First-principles data

| Crystal | Symmetry | System | Functional | Calculated electronic band gap [eV] | experimental value |
|---|---|---|---|---|---|
| MgB2GeO6 | R-3 | - | DD-PBE0 | 7.97 | - |
| P2S2Se | Immm | - | DFT (LDA) | 0.00 | - |
| AlIn2Ga2N5 (aluminum indium gallium nitride) | Immm | - | TM | 0.98 | - |
| SrNb2O6 | P-31m | -1.6% biaxial strain in the (0001) plane | vdW-DF2 | 3.83 | unstrained SrNb2O6 (P21/c): band gap = 4.18 eV (powder, UV-vis diffuse reflectance absorption edge) |
| In4Sb2Se9 | Cm | on the lattice of Bi4Sb2Se9 | MS-PBEl | 0.25 | - |
| SrLu2HfO6 (strontium lutetium hafnium oxide) | R-3 | +2% biaxial strain in the (0001) plane, other dimensions held | DFT-HSE06 | 5.34 | - |
| ordered Cd0.25Hg0.75Te | I-42m | +2% biaxial strain in the (100) plane | HISS+SOC | 0.24 | - |
| Ta4Au | I4/m | - | HISS | 0.00 | - |